{"formula": "tetragonal SrSnO3", "sg": "I4/mcm", "experiment": "SrSnO3 (Pnma): volume = 13.07 Å³/atom (diffraction)", "xc": "GGA-PBEsol", "average volume per atom [Å³ per atom]": 13.3}